Volume: theory against experiment

Pb2GeS4 (P21/c)
- calculated, r2SCAN meta-GGA: 26.57 Å³/atom
- calculated, r²SCAN+rVV10: 25.51 Å³/atom
- measured: 25.22 Å³/atom (diffraction)

C8H18Cl6N10P6 (P-1)
- calculated, r²SCAN+rVV10: 11.49 Å³/atom
- measured: 11.79 Å³/atom (120 K, diffraction)

SnHPO3 (Cc)
- calculated, r²SCAN+rVV10: 13.96 Å³/atom
- calculated, r2SCAN meta-GGA: 15.01 Å³/atom
- calculated, rev-vdW-DF2: 14.14 Å³/atom
- measured: 14.62 Å³/atom (295 K, diffraction)

Rb2In2(Te4O10)(TeO3)2 (P-1)
- calculated, DFT-LDA: 16.4 Å³/atom
- calculated, PBE0: 18.1 Å³/atom
- calculated, HSE06 hybrid DFT: 18.13 Å³/atom
- calculated, MS2: 17.64 Å³/atom
- calculated, GGA-PBE: 18.54 Å³/atom
- calculated, LAK: 18.11 Å³/atom
- calculated, BEEF-vdW: 18.65 Å³/atom
- calculated, RPBE: 20.14 Å³/atom
- measured: 17.27 Å³/atom (298 K, diffraction)

K3Al2(AsO4)3 (Pna21)
- calculated, r2SCAN meta-GGA: 16.77 Å³/atom
- measured: 16.60 Å³/atom (100 K, diffraction)

SrBe2N2 (I4/mcm)
- calculated, r²SCAN+rVV10: 11.74 Å³/atom
- calculated, r2SCAN meta-GGA: 11.85 Å³/atom
- calculated, GGA-PBEsol: 11.69 Å³/atom
- calculated, PET-OMAD-S (machine-learned potential): 11.65 Å³/atom
- calculated, HSE06 hybrid DFT: 11.78 Å³/atom
- calculated, GGA-PBE: 12.04 Å³/atom
- calculated, DFT-LDA: 11.36 Å³/atom
- calculated, LAK: 12.05 Å³/atom
- measured: 11.93 Å³/atom (diffraction)

tetragonal MgMn2O4
- calculated, PBE+U: 11.39 Å³/atom
- calculated, r²SCAN+U: 10.93 Å³/atom
- calculated, r2SCAN meta-GGA: 10.85 Å³/atom
- calculated, revTPSS: 10.92 Å³/atom
- calculated, GGA-PBE: 11.19 Å³/atom
- calculated, r²SCAN+U+rVV10: 10.83 Å³/atom
- calculated, r²SCAN+rVV10: 10.75 Å³/atom
- measured: 10.88 Å³/atom (diffraction)

Eu2MgSi2O7 (P-421m)
- calculated, PBE+U: 14.28 Å³/atom
- calculated, r2SCAN meta-GGA: 13.73 Å³/atom
- measured: 13.84 Å³/atom (293 K, diffraction)

C8H4N2O2 (P21/c)
- calculated, r²SCAN+D3(BJ): 10.53 Å³/atom
- calculated, r²SCAN+rVV10: 9.74 Å³/atom
- calculated, rVV10: 10.49 Å³/atom
- calculated, HSE06+D3: 10.79 Å³/atom
- measured: 10.21 Å³/atom (173 K, diffraction)

SrHI (P4/nmm)
- calculated, r²SCAN+D3(BJ): 26.06 Å³/atom
- calculated, vdW-DF-cx: 24.97 Å³/atom
- calculated, PBE+D3(BJ): 25.16 Å³/atom
- calculated, r²SCAN+rVV10: 25.86 Å³/atom
- calculated, HSE06+D3: 26.91 Å³/atom
- calculated, r2SCAN meta-GGA: 27.36 Å³/atom
- calculated, DFT-LDA: 23.5 Å³/atom
- calculated, rVV10: 26.27 Å³/atom
- measured: 26.91 Å³/atom (diffraction)

Y3MnAu5 (R-3)
- calculated, r²SCAN+rVV10: 20.82 Å³/atom
- calculated, r2SCAN meta-GGA: 21.1 Å³/atom
- calculated, GGA-PBE: 21.36 Å³/atom
- measured: 20.97 Å³/atom (293 K, diffraction)

K2Pb2O3 (I213)
- calculated, HSE06 hybrid DFT: 22.1 Å³/atom
- calculated, r2SCAN meta-GGA: 21.54 Å³/atom
- calculated, DFT-LDA: 19.75 Å³/atom
- calculated, r²SCAN+rVV10: 20.79 Å³/atom
- calculated, MACE-MPA-0 (machine-learned potential): 23.03 Å³/atom
- calculated, GGA-PBE: 22.95 Å³/atom
- calculated, GGA-PBEsol: 21.22 Å³/atom
- calculated, vdW-DF-cx: 21.19 Å³/atom
- measured: 21.31 Å³/atom (diffraction)

Mg3(BO3)F3 (P63/m)
- calculated, r2SCAN meta-GGA: 10.37 Å³/atom
- calculated, r²SCAN+rVV10: 10.29 Å³/atom
- calculated, GGA-PBE: 10.78 Å³/atom
- measured: 10.41 Å³/atom (diffraction)

Sr3InP3 (Pnma)
- calculated, HSE06 hybrid DFT: 27.72 Å³/atom
- calculated, r²SCAN+rVV10: 27.37 Å³/atom
- calculated, r2SCAN meta-GGA: 27.77 Å³/atom
- measured: 27.47 Å³/atom (diffraction)

rhombohedral Se (R-3)
- calculated, rev-vdW-DF2: 25.94 Å³/atom
- calculated, r²SCAN+D3(BJ): 27.29 Å³/atom
- calculated, vdW-DF3-opt2: 25.97 Å³/atom
- calculated, rVV10: 27.64 Å³/atom
- calculated, HSE06+D3: 29.64 Å³/atom
- calculated, DFT-LDA: 23.47 Å³/atom
- measured: 27.51 Å³/atom (diffraction)

C9H10ClF2NPd (P-1)
- calculated, r²SCAN+rVV10: 9.9 Å³/atom
- measured: 10.46 Å³/atom (110 K, diffraction)